DFT results

ZnWO$_4$ (space group F$\bar{4}$3m) by DFT-PBE -> formation energy per atom -2.0 eV/atom [measured: ZnWO4 (P2/c): formation enthalpy -1231 kJ/mol (298 K, Kubaschewski's thermochemical tables)]
YPtAs (space group P6$_3$/mmc) by DFT-PBE -> formation energy per atom -1.2 eV/atom
SrTa$_2$O$_6$ (space group C2/c), no spin by DFT-PBE -> volume per atom 14 Å³/atom [measured: SrTa2O6 (Pnma): volume 13.12 Å³/atom (diffraction)]
Ba$_2$HgAlSi$_2$ (space group P$\bar{6}$m2) by DFT-r2SCAN -> mass density 5.39 g cm⁻³, decomposition energy (negative if stable) 32 meV atom⁻¹, Fermi-level density of states 0.41 per eV per atom
TaMoN (space group P4/nmm) by DFT-r2SCAN -> net spin moment 0.0 Bohr magnetons per atom
La$_2$CuTiO$_6$ (space group P2$_1$/c) by DFT-r2SCAN -> calculated energy band gap 0.8 eV
MnNi (space group C2/m) by r2SCAN+rVV10 -> mass density 7.92 g cm⁻³, decomposition energy (negative if stable) 282 meV atom⁻¹, atomisation energy per atom 4.19 eV/atom, Fermi-level density of states 0.78 per eV per atom
RbLuBeF$_6$ (space group P2$_1$/m) by DFT-r2SCAN -> formation energy per atom -3.9 eV/atom
cubic AlSb by DFT-PBE -> mass density 4.09 g cm⁻³, decomposition energy (negative if stable) -174 meV atom⁻¹, atomisation energy per atom 3.24 eV/atom [measured: density 4.26 g/cm³ (cubic, 298 K), cohesive energy 3.47 eV per atom]
KRh$_2$GeP (space group Pnma) by r2SCAN+rVV10 -> volume per atom 20 Å³/atom
La$_2$HgBi$_4$ (space group P$\bar{4}$m2) by DFT-r2SCAN -> net spin moment 0.0 Bohr magnetons per atom
PrAu4Zn2 (space group I4/mmm) by DFT-r2SCAN -> mass density 13.39 g cm⁻³, decomposition energy (negative if stable) -15 meV atom⁻¹, Fermi-level density of states 0.45 per eV per atom
Eu$_2$MoO$_4$S$_2$ (space group I$\bar{4}$2m) by the free ion's multiplets -> free-ion μ$_{eff}$ of the f ion at 300 K 3.1 μ_B
LaBi$_2$O$_4$Cl (space group P4/mmm) by r2SCANh -> net spin moment 0.0 Bohr magnetons per atom
GeO$_2$ (space group F222) by DFT-PBE -> formation energy per atom -1.5 eV/atom [measured: GeO2 (phase not stated): formation enthalpy -580 kJ/mol, or -2.004 eV/atom (298 K)]
Hf$_2$N$_2$Se (space group P$\bar{3}$m1) by DFT-PBE -> calculated min. direct gap 1.84 eV
Cs2RbCuO2 (space group P42/mnm) by r2SCAN+rVV10 -> formation energy per atom -1.2 eV/atom
LaCu$_4$Mn$_3$O$_{12}$ (space group Im$\bar{3}$) by DFT-r2SCAN -> mass density 6.27 g cm⁻³, decomposition energy (negative if stable) 140 meV atom⁻¹, atomisation energy per atom 4.73 eV/atom
Rb3Y2CrO6 (space group C2/m) by DFT-r2SCAN -> volume per atom 16 Å³/atom
SrSi2-type BaSi$_2$ by DFT-r2SCAN -> volume per atom 25 Å³/atom [measured: BaSi2 (P-3m1): volume 25.20 Å³/atom (diffraction)]
BeSiN$_2$ (space group Cm) by DFT-HSE06 -> calculated energy band gap 5.4 eV
Fe$_2$VO$_5$ (space group C2/c), element: Fe by r2SCAN, contact part -> B$_{hf}$ at Fe (Fermi contact term) 24.7 T
CrBTeO$_5$ (space group P2$_1$/m) by r2SCAN+U -> net spin moment 0.0 Bohr magnetons per atom
MgBeO$_2$ (space group Pna2$_1$) by DFT-r2SCAN -> mass density 3.00 g cm⁻³, decomposition energy (negative if stable) 104 meV atom⁻¹